[WC] Ag₂SnAs₂ (space group P-3m1): density of states within about 0.4 eV of the Fermi level = 0.424 states/eV per atom
[PET-OMat-S (machine-learned potential)] ScN (scandium nitride) (space group P4₂/mnm): volume = 15 Å³ per atom [experiment: ScN (Fm-3m): volume 10.94 Å³/atom (diffraction)]